{"formula": "Ti", "sg": "P6/mmm", "case": "-0.8% biaxial strain in the (11-20) plane", "xc": "DFT-LDA", "cell length a [Å]": 4.432, "c [Å]": 2.748, "mass density [g/cm3]": 5.063, "average nearest-neighbor distance ⟨dNN⟩ [Å]": 2.610, "shortest center-to-vertex distance in the Ti coordination polyhedron [Å]": 2.540, "longest Ti bond length in the first coordination shell [Å]": 2.919, "observed": "unstrained Ti (phase not stated): density = 4.51 g/cm³ (one of several solid forms); unstrained Ti (ω, P6/mmm): a = 4.63, c = 2.81 Å"}
{"formula": "Mn2PBr", "sg": "P3m1", "xc": "r²SCAN", "remark": "not the ground state", "net magnetization [μ_B/atom]": 1.91}
{"formula": "SnSi7C8", "sg": "P3m1", "case": "-2.4% biaxial strain in the (0001) plane", "xc": "HSEsol", "calculated lowest direct band-gap energy E_dir [eV]": 2.967}
{"formula": "hexagonal close-packed Lu", "xc": "r²SCAN", "mean atomic volume [Å^3/atom]": 29.0, "observed": "volume = 29.69 Å³/atom (diffraction)"}
{"formula": "SnSi3", "sg": "R3", "xc": "PET-OMAD-S (machine-learned potential)", "mean atomic volume [Å^3/atom]": 23.1}
{"formula": "AgNi", "sg": "R-3m", "case": "+1% uniaxial strain along [0001]", "xc": "GGA-PBEsol", "wavenumber of the lowest-lying optical phonon at the Brillouin zone centre (negative if imaginary) [cm⁻¹]": 109.2}
{"formula": "FeAgRbO2", "sg": "Cccm", "xc": "PBE+U", "net magnetization [μ_B/atom]": 0.00}
{"formula": "HfGe", "sg": "Cmcm", "xc": "rSCAN", "near-Fermi-level density of states (DOS, window half-width ≈ 0.4 eV) [states/eV per atom]": 0.300}